- (001) CoGa8Sm2 surface (space group P4/mmm): RPBE RPBE adsorption energy of N 0.19 eV
- MgCuAg2 (space group I4/mmm), (100) surface: DFT-r2SCAN surface formation energy 1.10 J m⁻²
- Cu24MnSn3W4S32 (space group I-42m): DFT-r2SCAN crystal density 5.16 g/cm^3, E_compound − E_competing phases 50 meV/atom, cohesive energy Ec 4.08 eV atom⁻¹
- SeSn5Te4 (space group R-3m): vdW-DF-cx cell volume per atom 30.5 A^3/atom
- BiO5SrV (space group P-1): DFT-PBEsol G-modulus 25 GPa, modulus of elasticity in tension 61 GPa
- AsLaS4 (space group P21/m): rev-vdW-DF2 crystal density 3.67 g/cm^3, E_compound − E_competing phases 120 meV/atom
- (211) HfReW surface (space group Imma): DFT-r2SCAN work function Φ 4.12 eV
- B6CaO18SnSr6 (space group R-3), V_O (q = 0) defect: DFT-r2SCAN change in total cell magnetization due to one vacancy 0.00 μ_B
- NiSi64 (space group R-3m), H_i defect: DFT-r2SCAN binding energy (BE) of one additional H atom -0.98 eV, volume occupied by a single inserted H atom 3.1 Å^3, H-induced change in net cell magnetic moment (one atom added) 1 μ_B
- Mg6Pt5Cu (space group P2/m): DFT-r2SCAN G-modulus 57 GPa, modulus of elasticity in tension 149 GPa
- (100) CTaV3 surface (space group Pnma): the study of adsorption in BEEF-vdW (on RPBE's structures) standard deviation of the hydrogen adsorption energy over the BEEF-vdW ensemble 0.06 eV
- (001) BiHfNi surface (space group Pmma), treated as non-magnetic: r2SCAN+rVV10 work function Φ 4.22 eV
- O3RuY (space group Pnma): r2SCANh calculated Eg (direct) 1.41 eV, crystal density 6.94 g/cm^3, E_compound − E_competing phases 56 meV/atom [lab value: band gap 0.07 eV (temperature dependence of resistivity)]
- MnSn2 (space group I4/mcm), (211) surface: DFT-r2SCAN work function Φ 4.21 eV
- Cd7MgO8 (space group P3m1): QSGW with the vertex bandgap Eg (QSGW + vertex) 2.62 eV
- Hf2N2Sc (space group Immm): DFT-PBEsol net magnetic moment μ 0.00 μB/atom
- Ba3Sn2 (space group P4/mbm): r2SCAN+rVV10 formation enthalpy -0.73 eV atom⁻¹
- CuFe3Hf4 (space group P4/mmm): DFT-r2SCAN cell volume per atom 15.9 A^3/atom
- Fe5Ni7 (space group P4/mmm): DFT-r2SCAN Wulff-averaged surface energy 2.45 J m⁻², particle flatness (Wulff model) 1.01, elongation of the crystal's equilibrium form 1, particle sphericity from the Wulff construction 0.95, nanoparticle formation energy (size 5 nm) 0.104 eV atom⁻¹
- (100) La16O16ReS8Se3 surface (space group Cm): DFT-r2SCAN surface formation energy 0.63 J m⁻²
- Co3Si (space group P63/mmc): DFT-r2SCAN maximum local magnetic moment 1.43 μ_B, net magnetization 1.09 T, absolute value of the spin polarization at EF 25 %, energetic preference for ferromagnetism over the lowest-lying alternative ordering 16 meV per magnetic atom
- CdMg5S6 (space group C2/m): the study of doping limits (r2SCAN+rVV10, against HSE06's band edges) n-type doping limit (E_CBM − EF) 0.62 eV, p-type dopability limit above the valence band edge -0.08 eV, lower of the n-type and p-type doping limits -0.08 eV
- Ge3O8Si (space group P3221), F_i defect: the study of a defect (r2SCAN, against HSE06's band edges) mid-gap defect formation energy in the most favourable chemical-potential limit 2.07 eV, midgap interstitial formation energy E_form relative to the elemental phase -0.47 eV
- Ba8Bi5S (space group I-4): r2SCAN+rVV10 cell volume per atom 40.8 A^3/atom